Calculated properties

Compound, Space group, System, measured, Functional, Theoretical band gap [eV]
CuO, I41/a, on the lattice of AgO, -, LDA, 0.00
trigonal ordered RuSi₀.₅Ge₁.₅, P3m1, constrained to the Sn₂SiGe₃ lattice, -, HSEsol+SOC, 0.00
CuZn2WAs4, I-42m, -, -, vdW-DF2, 0.00
hexagonal FeGe, P6/mmm, -, "band gap 0 eV (hexagonal kagome (CoSn type), metallic, no gap)", TM, 0.00
orthorhombic Al₂STe₂, Imm2, -, -, HISS, 3.57
rhombohedral ordered In₀.₅Al₀.₅N, R3m, -, "In0.5Al0.5N (alloy, wurtzite, P63mc): optical gap 2.56 eV (film, sputtered on sapphire, degenerate n-type 10^20-10^21 cm-3, Burstein-Moss shifted)", r²SCAN, 1.25
tetragonal CsPbI₃, I4/mcm, -, -, LDA, 1.43
tetragonal ordered Ba₀.₅Ca₀.₅O, P4/mmm, -, -, SCAN+rVV10, 2.40